First-principles data

alpha-quartz SiO2 in P3221, -1% biaxial strain in the (0001) plane | non-SCC DFTB (tight binding) | E_strain 0.597 meV/atom | mean in-plane normal stress in the tension-positive convention -0.794 GPa
HfTi₂O₆ in C2 | r2SCAN | calculated bandgap 4.28 eV
LiAuSe in P6₃/mmc, lattice parameters set to LiAuTe values | BLYP (remark: doubtful: it relaxed to a cell whose proportions differ from the given one's by over 8%) | lowest zone-center optical phonon frequency (negative if imaginary) -159.7 cm-1
zincblende AlP in F-43m | PBEsol | ⟨ε∞⟩ 8.321 | orientationally averaged refractive index in the long-wavelength limit 2.885 | Δn (ne − no) 0.000; vs experimental value: electronic permittivity 7.54, refractive index 3.03 (near band-gap wavelength)
In4Se3S in P3m1 | rSCAN (remark: doubtful: it includes the strain energy of another functional's geometry) | formation enthalpy -0.66 eV per atom
VPt₃Se₈ in P-3m1 | PBE+D3(BJ) | net magnetic moment μ 0.14 Bohr magnetons per atom
CsLaMoO₅ in P4/nmm | PBEsol | calculated minimum vertical band gap 3.157 eV
LiCu7O4 in P2/m | WC | calculated minimum vertical band gap 0.861 eV